At the LDA level, L10 MnPd (remark: not the ground state; doubtful) shows a near-Fermi-level density of states (DOS, window half-width ≈ 0.2 eV) of 0.543 states/eV per atom. At the HSE06@PBE level, monoclinic ordered Ge0.2Si0.8C in Cm, no. 8 shows a calculated E_g (direct) of 2.939 eV. At the PW91 level, orthorhombic MgCuPCl in Pmm2, no. 25 (-1.5% [100] uniaxial strain) shows a cell volume per atom of 23 Å³ per atom. At the PBE level, monoclinic lanthanum yttrium tantalum sulfide (LaYTa2S8) in Cm, no. 8 shows a calculated energy gap of 0.3 eV. At the PBE level, orthorhombic InAl2NAs2 in Imm2, no. 44 shows a crystal density of 4.550 g/cc, an average nearest-neighbour interatomic distance of 2.278 angstrom, a lattice constant a of 3.775 angstrom, a lattice constant b of 3.966 angstrom, a length of lattice vector c of 16.22 angstrom and an average of the 4 shortest interatomic distances from the N site of 2.170 angstrom. According to PBE, cubic zirconium monoarsenide in Fm-3m, no. 225 ((001) in-plane biaxial strain of +0.5%) has a cell volume per atom of 21 Å³ per atom. Experimentally, unstrained ZrAs (P63/mmc) has a volume of 20.16 Å³/atom (diffraction). At the PBEsol level, a sheet of PbO (+2% uniaxial strain along a shortest lattice vector) shows an IP of 4.7 eV. At the GW (G0W0 from PBE) level, CuAu-ordered Ga0.5Al0.5N shows a calculated energy gap of 4.1 eV. At the GFN1-xTB (tight binding) level, monoclinic gallium aluminum indium phosphide (GaAlInP3) in Cm, no. 8 shows a cell volume per atom of 23 Å³ per atom. At the PBE level, Hf3MoN4 in Imm2 shows a near-Fermi-level density of states (DOS, window half-width ≈ 0.2 eV) of 0.355 states/eV per atom. According to r2SCAN, Al4PAs2Sb in R3m has a lowest Γ-point phonon frequency excluding acoustic modes (imaginary reported as negative) of 53.57 cm^-1. At the PET-OMAD-S (machine-learned potential) level, trigonal magnesium germanium nitride in P3m1, no. 156 shows a lowest Γ-point phonon frequency excluding acoustic modes (imaginary reported as negative) of 121.7 cm^-1. At the PBEsol level, rhombohedral lanthanum yttrium aluminum oxide (La2YAlO6) in R-3, no. 148 shows a crystal density of 6.322 g/cc, an average nearest-neighbour interatomic distance of 2.045 angstrom, a lattice constant a of 5.738 angstrom, a length of lattice vector c of 13.54 angstrom and an average of the 6 shortest interatomic distances from the Y site of 2.207 angstrom. According to AM05, orthorhombic yttrium scandium nitride (YSc2N3) in Immm, no. 71 ([100] axis strained by +1%, remaining dimensions unchanged) has a calculated energy gap of 0.0 eV. At the GW (G0W0 from PBEsol) level, cubic lithium sulfide in Fm-3m, no. 225 (in the Li2Se lattice) shows a calculated energy gap of 5.1 eV. According to MACE-MPA-0 (machine-learned potential), Ni2Fe3 in Immm has a bulk modulus B of 156 GPa. Measurements on Fe0.60Ni0.40 (alloy, Fm-3m) find a bulk modulus of 129 GPa (paramagnetic-state modulus).